Calculated properties

compound & space group & system & functional & remark & result & lab value \\
\hline
Mo10Si6C & P-31m & - & PET-OMat-S (machine-learned potential) & - & elastic constant C44 97.45 GPa; Poisson's ratio (Hill average) 0.297; longitudinal speed of sound in a polycrystal 6.873 km/s; transverse speed of sound in a polycrystal 3.692 km/s; elastic Debye temperature 510.0 K & - \\
HfZrNb$_{2}$Ga$_{2}$ & P4/mmm, tetragonal & - & rMS-RPBEl & - & density of states within about 0.4 eV of the Fermi level 0.758 states/eV per atom & - \\
CrB-type NbB & - & - & PBEsol+DMFT & - & largest lasting moment of a d shell in the paramagnet 0.000 μB; largest instantaneous moment of a d shell 1.683 μB; mass enhancement of the quasiparticles 1.070 & - \\
V$_{3}$SbRh$_{12}$ & Im-3m, cubic & - & PBEsol & - & calculated band gap 0.00 eV & - \\
Sr$_{2}$CuFeO$_{3}$Se & P4/nmm, tetragonal & cell parameters taken from Ca$_{2}$CuFeO$_{3}$Se & PBEsol & - & density of states within about 0.4 eV of the Fermi level 0.356 states/eV per atom; spin polarisation near the Fermi level -62.75 %; largest spin moment on one atom 3.340 μB & unstrained Sr2CuFeO3Se (P4/nmm): ordered moment 4.07 μB (for Fe, 1.5 K, neutron powder diffraction) \\
Sc$_{4}$ZrFe$_{5}$ & P4/mmm, tetragonal & under 2 GPa & HSEsol & - & calculated band gap 0.00 eV & - \\
B$_{5}$PAs$_{2}$Sb$_{2}$ & I-4m2, tetragonal & - & PET-OMAD-S+D3(BJ) (machine-learned potential) & - & lowest optical phonon at the zone centre (negative if imaginary) 93.33 cm⁻¹ & - \\
CrCo$_{2}$PdN & P4/mmm, tetragonal & - & SevenNet-l3i5 (machine-learned potential) & - & volume 11.0 Å³/atom & - \\
Sc$_{3}$Sn & Pm-3m, cubic & - & MVS & - & density of states within about 0.2 eV of the Fermi level 1.877 states/eV per atom; mean Fermi velocity 2.284 10⁵ m/s & - \\
LaCo$_{2}$B$_{2}$ & I4/mmm, tetragonal & - & LDA & - & volume 12.5 Å³/atom & - \\
rock-salt HgO & Fm-3m, cubic & - & r²SCAN-L & doubtful: it includes the strain energy of another functional's geometry & energy relative to the Pnma structure 111.9 meV/atom & - \\
Cd$_{3}$SnSSe$_{3}$ & Cm, monoclinic & - & r²SCAN & - & density of states within about 0.2 eV of the Fermi level 0.068 states/eV per atom & - \\